MnCoNiAl (space group F4̄3m) by r2SCAN → volume magnetization μ0M 1.24 T, spin polarization P at the Fermi energy 100 %; vs experimental value: MnCoNiAl (alloy, Pm-3m): saturation moment per atom = 1.175 μB (5 K, magnetisation isotherm to 50 kOe)
RbLaO2 (space group P63/mmc) by r2SCAN shifted to the HSE06 gap → long-wavelength index of refraction 1.86, optical permittivity ε_opt 3.44, n at 589 nm 1.89, birefringence in the long-wavelength limit 0.079, double refraction for 589 nm light 0.086, Abbe value 36
Pd4SnSb3 (space group Imm2) by r2SCAN (remark: metallic, and in good metals electrons carry most of the heat) → B/G ratio 3.33, longitudinal wave velocity 4.20 km s⁻¹, transverse sound velocity 1.95 km s⁻¹, average sound velocity 2.19 km s⁻¹, ΘD 239 K, theoretical minimum κL 0.60 W m⁻¹ K⁻¹
KSbS2 (space group C2/c) by r2SCAN+rVV10 → density of states effective mass for electrons 1.4 m₀, effective conduction band density of states (300 K) 4.3e+19 cm^-3, splitting between the lowest and second-lowest conduction bands 0.00 eV, hole effective mass 0.85 m₀, hole DOS effective mass 0.89 m₀, effective density of states for holes at T = 300 K 2.1e+19 cm^-3
CaMg₆Ag₆ (space group Immm) by r2SCAN → heat of formation -0.17 eV/atom
La6GeP2Se3 (space group C2/m) by r2SCAN+rVV10 → reflectivity at 450 nm 30 %, reflectivity at 550 nm 24 %, reflectivity at 633 nm 22 %, reflectivity at 650 nm 22 %
BaYb₂Se₄ (space group Pnma) by HSE06 → calculated bandgap 1.21 eV
K₃LaGe₂O₇ (space group P6₃/mmc) by r2SCAN → heat of formation -2.30 eV/atom
Sc₄Ni₂PdCu (space group R3̄m) by r2SCAN → Re(ε) at 633 nm -1.5, imaginary part of the dielectric function at 633 nm 7.3
Cr2CoNi (space group Pmmm) by r2SCAN → magnitude of the Co quadrupole coupling constant 14.8 MHz, highest ν_NQR(Co) 3.16 MHz, electric field gradient Vzz at Ni -0.37 ×10²¹ V/m², electric field gradient asymmetry η at the nickel nucleus 0.66, magnitude of the Ni quadrupole coupling constant 1.43 MHz, highest ν_NQR(Ni) 0.765 MHz
Ba₄GeSb (space group C2/c) by r2SCAN → electric field gradient Vzz at Ge 7.77 ×10²¹ V/m², electric field gradient asymmetry η at the germanium nucleus 0.25, magnitude of the Ge quadrupole coupling constant 36.8 MHz, highest ν_NQR(Ge) 6.11 MHz, electric field gradient Vzz at Sb 6.17 ×10²¹ V/m², electric field gradient asymmetry η at the antimony nucleus 0.58
Y₂AgAl (space group Pmma) by r2SCAN → imaginary part of the dielectric constant due to interband transitions at 0.5 eV 30, imaginary part of the dielectric constant due to interband transitions at 0.75 eV 31, imaginary part of the dielectric constant due to interband transitions at 1 eV 29, imaginary part of the dielectric constant due to interband transitions at 1.25 eV 25, imaginary part of the dielectric constant due to interband transitions at 1.5 eV 22, imaginary part of the dielectric constant due to interband transitions at 2 eV 19
La₄NiIr₂ (space group C2/m) by r2SCAN → electric field gradient Vzz at Ni -7.92 ×10²¹ V/m², electric field gradient asymmetry η at the nickel nucleus 0.46, magnitude of the Ni quadrupole coupling constant 31.0 MHz, highest ν_NQR(Ni) 16.0 MHz
YCuTe2 (space group P-421m) by r2SCAN+rVV10 → electron band mass 0.56 m₀
Cs₂Sb₄O₁₁ (space group C2/m) by r2SCAN → calculated bandgap 2.74 eV
C₁₂H₈ClNO₂S₂ (space group P1̄) by r2SCAN+rVV10 → calculated minimum direct band gap 1.70 eV